First-principles data

Task: estimate the HSEsol result for TaCl3 [C2/m].
Answer: lattice constant a 6.146 Å, lattice constant b 9.742 Å, lattice constant c 6.812 Å and cell angle β 104.54 degrees

Q: What does hybrid DFT (HSE06) give for fluorite-type LuH₂?
A: The lattice constant a is 5.026 Å.
As measured, LuH2 (Fm-3m) has a = 5.033 Å (fluorite type).

Q: What does DFT (r2SCAN) give for Cd₄As₂Br₃ [Pa3̄, no. 205]?
A: The lattice constant a is 12.745 Å.
As measured, it has a = 12.625 Å (150 K, diffraction).

Task: estimate the optB86b-vdW result for Nb [Im3̄m, no. 229].
Answer: lattice constant a 3.289 Å
Experimentally, it has a = 3.3 Å (293 K, X-ray diffraction).

Task: estimate the DFT-PBE result for CdI2-type MnI₂.
Answer: lattice constant a 4.156 Å and lattice constant c 7.743 Å
Measurements on MnI2 (P-3m1) find a = 4.16, c = 6.82 Å (CdI2 type).

Task: estimate the optB86b-vdW result for cubic Laves phase V₂Zr.
Answer: lattice constant a 7.295 Å
In experiments on it, a = 7.448 Å (MgCu2 type (C15)).

Q: What does vdW-DF3-opt2 give for zinc-blende InP [F4̄3m, no. 216]?
A: The lattice constant a is 5.917 Å.
Measurements on it find a = 5.87 Å (300 K).

Task: estimate the revPBE result for alpha-IrV.
Answer: lattice constant a 5.838 Å, lattice constant b 6.780 Å and lattice constant c 2.824 Å
As measured, it has a = 5.791, b = 6.756, c = 2.796 Å (diffraction, on the paper's own axes).

Q: What does r2SCAN-L give for Cs₃As [P6₃cm, no. 185]?
A: The lattice constant a is 10.834 Å and the lattice constant c is 11.214 Å.
As measured, it has a = 10.783, c = 11.147 Å (293 K, diffraction).

Task: estimate the rVV10 result for Ho₂Ba₃P₄S₁₆ [Pbcn, no. 60].
Answer: lattice constant a 19.207 Å, lattice constant b 10.295 Å and lattice constant c 12.678 Å
In experiments on it, a = 19.088, b = 10.248, c = 12.565 Å (293 K, diffraction, on the paper's own axes).

Q: What does revPBE give for cubic Mo₄GaS₈?
A: The lattice constant a is 9.885 Å.
As measured, Mo4GaS8 (F-43m) has a = 9.74 Å (diffraction).

Q: What does DFT-PBEsol give for body-centered cubic Rb?
A: The lattice constant a is 5.569 Å.
As measured, it has a = 5.585 Å.